GdVO<sub>4</sub> (I4<sub>1</sub>/a); Boltzmann equation in r2SCAN (remark: without scattering by spins); max-to-min anisotropy ratio of the phonon thermal conductivity at room temperature from r²SCAN BTE calculations: 1.19; worst-direction phonon thermal conductivity k<sub>ph</sub> at room temperature (Boltzmann transport, r2SCAN): 5.66 W/mK; average κ<sub>L</sub> at room temperature (BTE, r2SCAN): 6.37 W/mK [experiment: GdVO4 (I41/amd): thermal conductivity 10.5 W/(m K) (along c, 295 K, quasi-one-dimensional flash method)]
YScO2(O2) (Cm); r²SCAN; ρ: 4.67 g/cm³; energy relative to competing phases: 76 meV/atom; cohesion energy: 6.40 eV/atom
HfPdAu<sub>2</sub> (Pmmn), (011) slab; r²SCAN; electron work function: 4.83 eV
SrMo<sub>5</sub>O<sub>8</sub> (P2<sub>1</sub>/c); r²SCAN; ion-clamped dielectric constant (r²SCAN): 12.59
Bi<sub>4</sub>Te<sub>3</sub>Se<sub>3</sub> (R3m), (11-20) slab; r2SCAN+D4; specific surface energy: 0.52 J/m2
Na3SbO4 (P2/c); r2SCANh; computed band gap: 4.05 eV
CrAsO<sub>4</sub> (Pnma); r²SCAN; ρ: 4.72 g/cm³; energy relative to competing phases: 19 meV/atom; cohesion energy: 4.73 eV/atom
TaV<sub>2</sub>C (P6<sub>3</sub>/mmc); r²SCAN; formation energy per atom: -0.32 eV/atom
Cu<sub>6</sub>TaNbS<sub>8</sub> (P-4m2); r²SCAN; V/N: 20.7 Å^3/atom
TiV<sub>2</sub>O<sub>4</sub> (Cmmm); harmonic phonons (r2SCAN+U, with PBEsol+U's Born charges); lowest optical phonon frequency at Γ from r2SCAN+U (negative if imaginary): 69 cm^-1; r2SCAN+U wavenumber of the highest optical mode at Γ excluding the non-analytical term: 571 cm^-1; wavenumber of the softest cell-doubling mode from r²SCAN+U (negative when imaginary): -29 cm^-1; imaginary soft-mode frequency from r2SCAN with a Hubbard U correction (most negative value, 0 if none): -29 cm^-1; maximum phonon frequency ω<sub>max</sub> calculated with r²SCAN+U: 627 cm^-1
Li4Mo3O8 (C2); r2SCAN+U; bulk modulus K: 76 GPa
GaAl<sub>2</sub>C (P6<sub>3</sub>/mmc); r²SCAN; bulk modulus K: 115 GPa